First-principles data

| Crystal | Symmetry | System | Functional | Magnetization M [μB per atom] | expt. |
|---|---|---|---|---|---|
| PtNi$_{3}$O$_{6}$ | R3 | - | MVS | 0.00 | - |
| Mg$_{4}$Mn$_{4}$SnSi$_{2}$Ge | I4mm | - | HSE06 | 1.38 | - |
| Co2AgAl | P3m1 | +1% uniaxial strain along [1-100] | r2SCAN | 0.91 | - |
| Co$_{2}$Ni$_{3}$Ag | P4/mmm | ε$_{biax}$ = -1.5% in the (001) plane | HSE06 | 1.07 | - |
| β-erbium dihydride | - | -2% biaxial strain in the (110) plane | r2SCAN | 0.94 | - |
| Ti$_{2}$MoVN$_{4}$ | P3m1 | - | HSE06 | 0.41 | - |
| VPt$_{2}$S$_{3}$Se$_{3}$ | P3m1 | - | r2SCAN+rVV10 | 0.12 | - |
| cubic BaFeO$_{3}$ | Pm$\bar{3}$m | ε$_{biax}$ = +2.4% in the (111) plane | HISS | 0.80 | unstrained BaFeO3 (cubic perovskite, Pm-3m): saturation moment per atom = 0.7 μB (powder, in a saturating field, magnetisation) |